Calculated properties

Formula; Space group; Case; experiment; Functional; Remark; Result
Mg3ZnSe4; R-3m; at 7.5 GPa; -; DFT-r2SCAN; -; "isotropic average of the lattice thermal conductivity tensor at 300 K 3.939 W/m·K; lattice thermal conductivity perpendicular to the c axis at 300 K 3.849 W/m·K; phonon thermal conductivity along the c-axis at 300 K 4.120 W/m·K; lattice thermal conductivity (κxx + κyy + κzz)/3 at 300 K with one isotope per element 4.023 W/m·K"
Ge5Si; Imm2; -; -; PET-OMat-S (machine-learned potential); -; "isotropic average of the lattice thermal conductivity tensor at 300 K 37.79 W/m·K; lattice thermal conductivity (κxx + κyy + κzz)/3 at 300 K with one isotope per element 42.21 W/m·K"
Ga4BiAs3; P-43m; -; -; PET-MAD-S 1.6 (machine-learned potential); -; "isotropic average of the lattice thermal conductivity tensor at 300 K 14.86 W/m·K; lattice thermal conductivity (κxx + κyy + κzz)/3 at 300 K with one isotope per element 15.05 W/m·K"
anatase-type ZrO2; I4_1/amd; -; "ZrO2 (fluorite, Fm-3m): thermal conductivity 2.1 W/(m K); ZrO2 (phase not stated): thermal conductivity 0.0195 W/(cm K) (ceramic, 298 K)"; DFT-PBEsol; doubtful: two programs disagree under PBEsol; "isotropic average of the lattice thermal conductivity tensor at 300 K 13.62 W/m·K; lattice thermal conductivity perpendicular to the c axis at 300 K 16.50 W/m·K; lattice thermal conductivity (κxx + κyy + κzz)/3 at 300 K with one isotope per element 13.75 W/m·K"
Al5As2Sb3; I-4m2; -1% biaxial strain in the (001) plane; -; PET-OMAD-S+D3(BJ) (machine-learned potential); -; "isotropic average of the lattice thermal conductivity tensor at 300 K 24.00 W/m·K; lattice thermal conductivity perpendicular to the c axis at 300 K 27.02 W/m·K; lattice thermal conductivity (κxx + κyy + κzz)/3 at 300 K with one isotope per element 24.30 W/m·K"
wurtzite GaN; P63mc; +1% biaxial strain in the (11-20) plane; "GaN (P63mc): thermal conductivity 2 W/(cm K) (single crystal, 1e+18 carriers per cm³, in the basal plane, 298 K, n-type, laser flash), thermal conductivity 2 W/(cm K), or 200 W/(m K) (single crystal, 1e+18 carriers per cm³, along c, 298 K, n-type, laser flash); unstrained GaN (P63mc): thermal conductivity 2 W/(cm K) (300 K)"; PET-MAD-S 1.6 (machine-learned potential); -; "isotropic average of the lattice thermal conductivity tensor at 300 K 197.0 W/m·K; lattice thermal conductivity perpendicular to the c axis at 300 K 198.7 W/m·K; phonon thermal conductivity along the c-axis at 300 K 193.7 W/m·K; lattice thermal conductivity (κxx + κyy + κzz)/3 at 300 K with one isotope per element 268.0 W/m·K"
zinc-blende BeSe; F-43m; -; -; DFT-PBEsol; -; "isotropic average of the lattice thermal conductivity tensor at 300 K 110.6 W/m·K; lattice thermal conductivity (κxx + κyy + κzz)/3 at 300 K with one isotope per element 272.0 W/m·K"
wurtzite GaP; -; -; "GaP (F-43m): thermal conductivity 110 W/(m K) (298 K, undoped); GaP (cubic, F-43m): thermal conductivity 75.2 W/(m K) (298 K); GaP (zincblende, F-43m): thermal conductivity 0.8 W/(cm K), or 80 W/(m K) (300 K)"; PET-MAD-S 1.6 (machine-learned potential); -; "isotropic average of the lattice thermal conductivity tensor at 300 K 98.83 W/m·K; lattice thermal conductivity perpendicular to the c axis at 300 K 100.5 W/m·K; phonon thermal conductivity along the c-axis at 300 K 95.47 W/m·K; lattice thermal conductivity (κxx + κyy + κzz)/3 at 300 K with one isotope per element 107.2 W/m·K"
AlGaSb2; R3m; 4 + 4 superlattice; -; DFT-r2SCAN; -; "isotropic average of the lattice thermal conductivity tensor at 300 K 33.12 W/m·K; lattice thermal conductivity perpendicular to the c axis at 300 K 36.85 W/m·K; phonon thermal conductivity along the c-axis at 300 K 25.67 W/m·K; lattice thermal conductivity (κxx + κyy + κzz)/3 at 300 K with one isotope per element 33.89 W/m·K"
HfSe2; R-3m; -; -; PET-OMat-S+D3(BJ) (machine-learned potential); -; "isotropic average of the lattice thermal conductivity tensor at 300 K 7.049 W/m·K; lattice thermal conductivity perpendicular to the c axis at 300 K 9.538 W/m·K; phonon thermal conductivity along the c-axis at 300 K 2.071 W/m·K; lattice thermal conductivity (κxx + κyy + κzz)/3 at 300 K with one isotope per element 7.108 W/m·K"
half-Heusler TiCoSb; F-43m; +1.6% biaxial strain in the (001) plane; "unstrained TiCoSb (F-43m): thermal conductivity 25 W/(m K) (300 K); unstrained TiCoSb (half-Heusler, F-43m): thermal conductivity 8.07 W/(m K) (300 K, lattice part, electronic part subtracted by Wiedemann-Franz law)"; PET-OMAD-S (machine-learned potential); -; "isotropic average of the lattice thermal conductivity tensor at 300 K 16.65 W/m·K; lattice thermal conductivity perpendicular to the c axis at 300 K 16.26 W/m·K; phonon thermal conductivity along the c-axis at 300 K 17.43 W/m·K; lattice thermal conductivity (κxx + κyy + κzz)/3 at 300 K with one isotope per element 16.98 W/m·K"
InGaPSb; P3m1; biaxially strained by -1% in the (0001) plane; -; DFT-r2SCAN; doubtful: the k-mesh, or the interpolation on it, may be too coarse; "isotropic average of the lattice thermal conductivity tensor at 300 K 7.826 W/m·K; lattice thermal conductivity perpendicular to the c axis at 300 K 8.706 W/m·K; phonon thermal conductivity along the c-axis at 300 K 6.067 W/m·K; lattice thermal conductivity (κxx + κyy + κzz)/3 at 300 K with one isotope per element 7.877 W/m·K"
GaAlP2; P3m1; applied [1-100]–[0001] shear of +1.2%; -; PET-OMAD-S (machine-learned potential); -; "isotropic average of the lattice thermal conductivity tensor at 300 K 42.14 W/m·K; lattice thermal conductivity perpendicular to the c axis at 300 K 45.57 W/m·K; phonon thermal conductivity along the c-axis at 300 K 35.27 W/m·K; lattice thermal conductivity (κxx + κyy + κzz)/3 at 300 K with one isotope per element 43.08 W/m·K"
GaAl2P2Sb; I-4m2; biaxially strained by +3% in the (001) plane; -; PET-OMat-S (machine-learned potential); -; "isotropic average of the lattice thermal conductivity tensor at 300 K 22.05 W/m·K; lattice thermal conductivity perpendicular to the c axis at 300 K 26.68 W/m·K; lattice thermal conductivity (κxx + κyy + κzz)/3 at 300 K with one isotope per element 22.59 W/m·K"
Al2SbBi; I-42d; -; -; DFT-r2SCAN; doubtful; "isotropic average of the lattice thermal conductivity tensor at 300 K 19.25 W/m·K; lattice thermal conductivity perpendicular to the c axis at 300 K 19.43 W/m·K; phonon thermal conductivity along the c-axis at 300 K 18.88 W/m·K; lattice thermal conductivity (κxx + κyy + κzz)/3 at 300 K with one isotope per element 19.40 W/m·K"
Mg3Zn2O5; I4/mmm; pressure: 12 GPa; -; DFT-r2SCAN; -; "isotropic average of the lattice thermal conductivity tensor at 300 K 24.20 W/m·K; lattice thermal conductivity perpendicular to the c axis at 300 K 27.29 W/m·K; lattice thermal conductivity (κxx + κyy + κzz)/3 at 300 K with one isotope per element 25.20 W/m·K"
GeSiC2; R3m; at 10 GPa; -; PET-OMAD-S+D3(BJ) (machine-learned potential); -; "isotropic average of the lattice thermal conductivity tensor at 300 K 228.6 W/m·K; lattice thermal conductivity perpendicular to the c axis at 300 K 261.3 W/m·K; phonon thermal conductivity along the c-axis at 300 K 163.1 W/m·K; lattice thermal conductivity (κxx + κyy + κzz)/3 at 300 K with one isotope per element 317.1 W/m·K"
delafossite AgAlO2; R-3m; +0.8% biaxial strain in the (0001) plane; -; PET-MAD-S 1.6+D3(BJ) (machine-learned potential); -; "isotropic average of the lattice thermal conductivity tensor at 300 K 42.40 W/m·K; lattice thermal conductivity perpendicular to the c axis at 300 K 43.63 W/m·K; phonon thermal conductivity along the c-axis at 300 K 39.92 W/m·K; lattice thermal conductivity (κxx + κyy + κzz)/3 at 300 K with one isotope per element 42.91 W/m·K"
antifluorite Na2Se; -; -; -; PET-MAD-S 1.6+D3(BJ) (machine-learned potential); -; "isotropic average of the lattice thermal conductivity tensor at 300 K 5.878 W/m·K; lattice thermal conductivity (κxx + κyy + κzz)/3 at 300 K with one isotope per element 5.964 W/m·K"
BaSrCl4; P4/mmm; -; -; DFT-PBEsol; -; "isotropic average of the lattice thermal conductivity tensor at 300 K 2.024 W/m·K; lattice thermal conductivity perpendicular to the c axis at 300 K 2.121 W/m·K; phonon thermal conductivity along the c-axis at 300 K 1.829 W/m·K; lattice thermal conductivity (κxx + κyy + κzz)/3 at 300 K with one isotope per element 2.038 W/m·K"
CaMg2P2; P-3m1; -; -; DFT-r2SCAN; -; "isotropic average of the lattice thermal conductivity tensor at 300 K 8.729 W/m·K; lattice thermal conductivity perpendicular to the c axis at 300 K 9.158 W/m·K; phonon thermal conductivity along the c-axis at 300 K 7.872 W/m·K; lattice thermal conductivity (κxx + κyy + κzz)/3 at 300 K with one isotope per element 8.989 W/m·K"
GaSb; -; -; thermal conductivity 32 W/(m K); DFT-r2SCAN; -; "isotropic average of the lattice thermal conductivity tensor at 300 K 37.88 W/m·K; lattice thermal conductivity (κxx + κyy + κzz)/3 at 300 K with one isotope per element 38.87 W/m·K"
MgCdS2; R3m; -0.5% uniaxial strain along [0001]; -; PET-OMat-S+D3(BJ) (machine-learned potential); -; "isotropic average of the lattice thermal conductivity tensor at 300 K 10.73 W/m·K; lattice thermal conductivity perpendicular to the c axis at 300 K 12.07 W/m·K; phonon thermal conductivity along the c-axis at 300 K 8.052 W/m·K; lattice thermal conductivity (κxx + κyy + κzz)/3 at 300 K with one isotope per element 11.09 W/m·K"
CdAs2; I4_122; biaxially strained by -1% in the (001) plane; -; PET-MAD-S 1.6 (machine-learned potential); -; "isotropic average of the lattice thermal conductivity tensor at 300 K 3.373 W/m·K; lattice thermal conductivity perpendicular to the c axis at 300 K 2.635 W/m·K; phonon thermal conductivity along the c-axis at 300 K 4.849 W/m·K; lattice thermal conductivity (κxx + κyy + κzz)/3 at 300 K with one isotope per element 3.395 W/m·K"